Calculated properties

We ran HSE06+D3(BJ) on monoclinic TiPtO4 [C2/m, monoclinic] and found that its onset energy of strong light absorption (abs. coeff. 10/μm) is 3.742 eV, its reflectance at 589 nm is 19.36 %, its real refractive index (589 nm) is 2.571, its extinction coefficient k at 589 nm is 0.000, its real refractive index (193 nm) is 2.899 and its extinction coefficient k at 193 nm is 1.495.

We ran PET-OMAD-S (machine-learned potential) on monoclinic MgSbS2I [C2/m, monoclinic] and found that its Voigt–Reuss–Hill shear modulus is 23.19 GPa, its Young's modulus (Voigt–Reuss–Hill average) is 57.79 GPa, its VRH Poisson's ratio is 0.246, its longitudinal sound velocity v_l (polycrystalline) is 3.866 km s⁻¹, its polycrystalline transverse sound velocity is 2.245 km s⁻¹ and its Debye temperature derived from elastic moduli is 256.0 K.

We ran DFT (r2SCAN) on rhombohedral Co3Al2 [R-3m, rhombohedral] and found that its total magnetic moment per atom is 0.69 μB/atom.

When Rb2TiBr5 [P4/mmm] is calculated with DFT (r2SCAN), the total magnetic moment per atom is 0.12 μB/atom.

We ran PBEsol+DMFT on tetragonal V8W [I4/mmm, tetragonal] and found that its largest long-lived d-shell local moment in the paramagnetic state is 0.300 μB, its largest instantaneous d-electron local moment is 1.906 μB and its quasiparticle mass enhancement factor m*/m_b is 1.287.

We ran DFT (r2SCAN) on orthorhombic Fe3In2B2 [Cmmm, orthorhombic] and found that its total magnetic moment per atom is 0.77 μB/atom.

When Y2BiO2 [I4/mmm] (+3.6% uniaxial strain along [100], other dimensions held) is calculated with DFT (r2SCAN), the density of states N(E) averaged over approximately E_F ± 0.2 eV is 0.126 states/eV per atom and the uniaxial stress (+ tensile, − compressive) is 4.336 GPa.

When rhombohedral CdGa4Sb4S [R3m, rhombohedral] is calculated with vdW-DF2, the formation energy is -0.29 eV per atom.

We ran DD-r2SCANH on trigonal BeZn2Se2Te [P3m1, trigonal] and found that its theoretical direct gap E_g,dir is 1.957 eV.

When AlB2-type CrB2 [P6/mmm] (+2% biaxial strain in the (0001) plane) is calculated with MACE-MPA-0 (machine-learned potential), the strain energy is 12.60 meV per atom and the average in-plane stress (tensile positive) is 13.16 GPa.

We ran MS-B86bl on orthorhombic FeCoSe3 [Cmc21, orthorhombic] (remark: doubtful: it includes the strain energy of another functional's geometry) and found that its formation energy is -0.24 eV per atom.

We ran PET-OMat-S (machine-learned potential) on tetragonal V4CrS4 [I4/m, tetragonal] and found that its formation energy is -0.82 eV per atom.

In experiments on Sr2IrO4 (tetragonal layered perovskite, I41/acd), the ordered moment is 0.208 μB (single crystal, for Ir, 4 K, single-crystal neutron diffraction). When tetragonal Sr2IrO4 [I4/mmm, tetragonal] is calculated with r2SCAN+D3(BJ), the spin polarisation of the electronic states near the Fermi level is -47.38 % and the largest on-site spin moment is 0.474 μB.

We ran hybrid DFT (HSE06) on PbAsSe [Pnna] and found that its theoretical energy gap is 0.00 eV.

We ran v2-sregTM on tetragonal AgNi2VS4 [P-42m, tetragonal] (+2% (001) biaxial strain, out-of-plane dimension fixed) and found that its spin polarisation of the electronic states near the Fermi level is -83.45 % and its largest on-site spin moment is 0.655 μB.

We ran HSEsol on monoclinic SrCF [C2/m, monoclinic] (under biaxial strain of -1.5% in the (001) plane) and found that its theoretical direct gap E_g,dir is 5.154 eV.

When orthorhombic Nb2MoIrO8 [Imm2, orthorhombic] is calculated with DFT (r2SCAN), the mass density is 7.288 g/cm3, the mean nearest-neighbour distance is 1.983 Å, the a is 6.871 Å, the cell parameter along the b axis is 6.910 Å, the lattice parameter c is 5.778 Å and the mean Mo-site bond distance (CN = 6) is 2.026 Å.

When V12W2SiGe [Fm-3] is calculated with PET-OMat-S (machine-learned potential), the V/N is 13.8 Å3/atom.

We ran DFT (r2SCAN) on tetragonal ZrSnSe2S2 [P-4, tetragonal] (pressurized to 4.5 GPa) and found that its (V − V_0)/V_0 is -17.56 %.

When tetragonal BaZnCd6 [P4/mmm, tetragonal] (+2% (110) biaxial strain, out-of-plane dimension fixed) is calculated with hybrid DFT (HSE06), the density of states N(E) averaged over approximately E_F ± 0.2 eV is 0.446 states/eV per atom, the strain energy is 5.948 meV per atom and the average in-plane stress (tensile positive) is 1.692 GPa.

We ran DFT (PBEsol) on trigonal Ca2YS3 [P-3m1, trigonal] and found that its density of states N(E) averaged over approximately E_F ± 0.2 eV is 0.215 states/eV per atom, its Voigt–Reuss–Hill shear modulus is 49.08 GPa, its Young's modulus (Voigt–Reuss–Hill average) is 120.5 GPa, its C11 is 136.4 GPa, its C12 is 36.15 GPa and its C13 is 48.99 GPa.

When rhombohedral AuCuO2 [R-3m, rhombohedral] is calculated with optPBE-vdW, the V/N is 14.9 Å3/atom.

When hexagonal Ga4SiC4 [P63mc, hexagonal] (cell parameters taken from Al4SiC4) is calculated with SevenNet-l3i5 (machine-learned potential), the C44 is 72.96 GPa, the VRH Poisson's ratio is 0.305, the longitudinal sound velocity v_l (polycrystalline) is 7.289 km s⁻¹, the polycrystalline transverse sound velocity is 3.860 km s⁻¹ and the Debye temperature derived from elastic moduli is 569.9 K.

We ran DFT (r2SCAN) on NbIrSi [Pnma] and found that its formation energy is -0.93 eV per atom.

When monoclinic In5GaSb3As3 [Cm, monoclinic] is calculated with DFT (LDA), the formation energy is -0.14 eV per atom.

When trigonal Cd5ZnS3Se3 [P3m1, trigonal] is calculated with Stillinger-Weber (force field), the C44 is 33.46 GPa, the VRH Poisson's ratio is 0.254, the longitudinal sound velocity v_l (polycrystalline) is 4.568 km s⁻¹, the polycrystalline transverse sound velocity is 2.625 km s⁻¹ and the Debye temperature derived from elastic moduli is 295.6 K.

When cubic Hf6SnSi [Pm-3, cubic] is calculated with DFT (r2SCAN), the V/N is 20.5 Å3/atom.

We ran DFT (r2SCAN) on Al3P2As [C2/c] and found that its formation energy is -0.33 eV per atom.

We ran SevenNet-l3i5 (machine-learned potential) on monoclinic Pb2STe [C2/m, monoclinic] and found that its V/N is 30.9 Å3/atom.

When orthorhombic CoFe7B4 [Amm2, orthorhombic] is calculated with DFT (PBEsol), the density of states N(E) averaged over approximately E_F ± 0.4 eV is 0.871 states/eV per atom, the spin polarisation of the electronic states near the Fermi level is -9.75 % and the largest on-site spin moment is 1.839 μB.

When CsLiZrF6 [P312] is calculated with evGW0@r2SCAN, the theoretical energy gap is 11.07 eV.

Experimentally, Sc2Se3 (Fddd) has a band gap of 2.13 eV. We ran hybrid DFT (HSE06) on Sc2Se3 [Fddd] and found that its theoretical energy gap is 1.48 eV.